Simulation summary

Within r²SCAN+rVV10, Tl3BiF6 (space group R3, No. 146) is found to have a volume of 19.6 Å³/atom. Within r²SCAN+rVV10, LaAs2O4I (space group Amm2) is found to have a volume of 19.0 Å³/atom. Within DFT-r2SCAN, PaScTc2 (space group Fm-3m, No. 225) is found to have a volume of 18.4 Å³/atom. Within DFT-r2SCAN, LaAlSnS4 (space group P21) is found to have a volume of 26.3 Å³/atom. Within DFT-r2SCAN, cesium tin fluoride (CsSnF3) (space group R3c, No. 161) is found to have a volume of 23.3 Å³/atom. As measured, CsSnF3 (P21/c) has a volume of 22.72 Å³/atom (296 K, diffraction). Within DFT-r2SCAN, lithium hexafluoroaluminate (Li3AlF6) (space group R-3, No. 148) is found to have a volume of 9.4 Å³/atom. Within DFT-r2SCAN, NaCu3O2 (space group R-3m, No. 166) is found to have a volume of 14.5 Å³/atom. gallium phosphate (GaPO4) (space group P21/c, No. 14) was studied in DFT-r2SCAN, where its volume equals 13.1 Å³/atom. When GaPO4 (P3121) is measured, the volume is 12.74 Å³/atom (293 K, diffraction).